Simulation summary

When low-cristobalite aluminum phosphate is calculated with r²SCAN, the high-frequency dielectric constant ε∞ is 2.14, the ε_ionic is 1.66, the optical refractive index is 1.46, the birefringence Δn is 0.003, the sub-bandgap reflectance is 0.036 and the electronic polarizability αe is 5.82 Å³ per formula unit. As measured, AlPO4 (P3221) has an electronic permittivity of 2.32 (in the basal plane, optical value quoted from Weber's handbook). As measured, AlPO4 (berlinite) has a refractive index of 1.529 (at 589 nm, single tabulated index).